Simulation summary

Crystal, Symmetry, Theory, Mean atomic volume [Å^3/atom], experimental value
VO(AsO4), P4/n, r²SCAN+rVV10, 11.7, "VO(AsO4) (P21/c): volume 11.92 Å³/atom (298 K, diffraction)"
LiVRuSi, P4/nmm, r²SCAN, 13.4, -
PtHf11S24, P-31m, HSE06+D3, 21.0, -
GeC3Cl, P-3m1, r²SCAN, 18.4, -
LiZn2Ge, Fm-3m, r²SCAN, 15.5, -
CuGa2F7, C2/c, r²SCAN+D4, 12.3, -
NaCu3Hf2O6, P6_3/mcm, r²SCAN+U, 13.6, -
Tm3O4F, C2/c, r²SCAN, 13.4, -
monoclinic Co4Al13, C2/m, r²SCAN, 14.0, Co4Al13 (Pmn21): volume 14.27 Å³/atom (diffraction)
WO3, P4/nmm, r²SCAN+rVV10, 13.8, volume 13.83 Å³/atom (diffraction)
RuBi3, Im-3, r²SCAN, 28.6, -
Sb4O2TeSeS2, Cm, HSE06+D3, 22.5, -
LaGeSbO6, P312, HSE06, 13.2, -
Y2Hf3N6, C2/m, r²SCAN, 13.8, -
CaMg5Ta2O2N6, Pm, r²SCAN, 10.6, -
Zr2AsSe, P4/mmm, r²SCAN, 20.4, -